optB88-vdW predicts that γ-Ge3N4 has a volume of 10.2 Å3/atom.

As measured, Ag3PO4 (P-43n) has a = 6.01 Å (H2_1, diffraction). DFT-LDA gives Ag3PO4 [P-43n] an a-axis length of 5.884 Å.

In the lab, Cu3SbSe3 (Pnma) shows a formation enthalpy of -164 kJ/mol, or -0.2428 eV/atom (298 K, EMF). HSEsol predicts that Cu3SbSe3 [Pnma] has an E_f of -0.27 eV per atom.

Experimentally, LaAlO3 (R-3c) has a formation enthalpy of -3588 kJ/mol for La2Al2O6 (298 K). PBE0 gives rhombohedral LaAlO3 [R-3c] an E_f of -3.47 eV per atom.

r2SCAN+rVV10 predicts that tetragonal CsAuI3 perovskite [I4/mmm] has a cohesive energy E_coh of 2.61 eV per atom.

Experiment gives Ba2TiO4 (P21/c) a volume of 17.61 Å³/atom (diffraction). r2SCAN0 gives monoclinic Ba2TiO4 a volume of 17.6 Å3/atom.

In experiments on Cr2O3 (R-3c), the formation enthalpy is -1139.7 kJ/mol (298 K). revPBE+D3 gives alpha-Cr2O3 an E_f of -1.89 eV per atom.

r2SCAN0 predicts that perovskite YTiO3 [Pnma] has an isotropic modulus of rigidity of 77.6 GPa, an orientation-averaged Young's modulus of 206 GPa, an effective isotropic Poisson ratio of 0.328, an elastic modulus C11 of 325 GPa, an elastic modulus C12 of 173 GPa and an elastic modulus C13 of 169 GPa.